Within DFT (r2SCAN), CdAg6Mg5 [Immm, no. 71] is found to have a θ_D^el of 284.0 K.
Within vdW-DF3-opt2, CTe2 [P42/mnm, no. 136] is found to have a directional harmonic mean hole mass ⟨1/m_h*⟩⁻¹ of 0.480 m0.
PtNiMg4Ba2 [Pm, no. 6] was studied in MACE-MPA-0 (machine-learned potential), where its formation energy from the elements equals -0.3 eV per atom.
Within HSE06+D3, C7H4F2Se [P21/m, no. 11] (at a pressure of 0.5 GPa) is found to have a computed min. direct gap of 2.116 eV.
Within OFR2, ZnAg4La5 [P4/mmm, no. 123] is found to have a density of states within about 0.2 eV of the Fermi energy of 0.975 states/eV per atom.
ZrCu2Sb [P63/mmc] was studied in DFT (PBEsol), where its V/N equals 17 A^3/atom.
In2AuTi3 [P4/mmm, no. 123] (+3% (001) biaxial strain) was studied in DFT (r2SCAN), where its computed bandgap equals 0.0 eV.
Ga2CuIr2FeTi2 [P-4m2, no. 115] was studied in PBEsol+DMFT, where its largest screened d-shell local moment in the paramagnetic phase equals 1.031 μB, its largest instantaneous d-electron local moment equals 1.918 μB and its ratio of the quasiparticle effective mass to the band mass equals 2.129.
Within hybrid DFT (HSE06), Al5As3Se3 [Pmm2, no. 25] (at a pressure of 0.5 GPa) is found to have a V/N of 24 A^3/atom.
Cu4Ti3SiGe [P-6, no. 174] (using the Hf3Cu4SiGe cell parameters) was studied in DFT (PBEsol), where its density of states within about 0.2 eV of the Fermi energy equals 0.528 states/eV per atom.
When C6H4BrNO (P21) is measured, a = 6.436, b = 3.837, c = 12.878 Å (single crystal, 100 K, single-crystal diffraction, on the paper's own axes). C6H4BrNO [P21, no. 4] (at a pressure of 3 GPa) was studied in r2SCAN+D3(BJ), where its lattice parameter b equals 3.620 angstrom, its D_calc equals 2.390 g/cc, its average nearest-neighbor distance ⟨d_NN⟩ equals 1.210 angstrom, its shortest bond length from Br to its first coordination sphere equals 1.884 angstrom, its d_max from Br to its first coordination shell equals 1.884 angstrom and its (V − V_0)/V_0 equals -16.24 %.
Within LAK, C13H11Br2N2Sb [Cm] (+2% biaxial strain in the (001) plane) is found to have a directional harmonic mean hole mass ⟨1/m_h*⟩⁻¹ of 6.484 m0.
PtCo6Ge4 [P3m1, no. 156] (+3% (0001) biaxial strain) was studied in PET-OMat-S (machine-learned potential), where its strain energy per atom equals 16.92 meV atom⁻¹ and its mean in-plane stress (negative in compression) equals 6.669 GPa.
TaMo3 [Immm] (+2% uniaxial strain along [001]) was studied in EAM (force field), where its V/N equals 16 A^3/atom.
SrCo3 [R-3m] was studied in PBEsol+SOC, where its density of states within about 0.2 eV of the Fermi energy equals 1.021 states/eV per atom, its largest single-site spin moment (m_max) equals 1.496 μB and its largest orbital moment magnitude on any atom equals 0.059 μB.
C16H8F6O6S2 [P-1, no. 2] (at a pressure of 1 GPa) was studied in DFT-LDA (remark: doubtful), where its directional harmonic mean hole mass ⟨1/m_h*⟩⁻¹ equals 2.793 m0.